Cd3SeTe2 (Imm2) by GGA-PBEsol => direction-averaged hole mass mh (harmonic mean) 0.129 m_e
B2 IrAl (Pm-3m) by GGA-PBE => ΔEf -0.96 eV/atom; vs lab value: formation enthalpy = -185.5 kJ/mol (powder, direct synthesis calorimetry)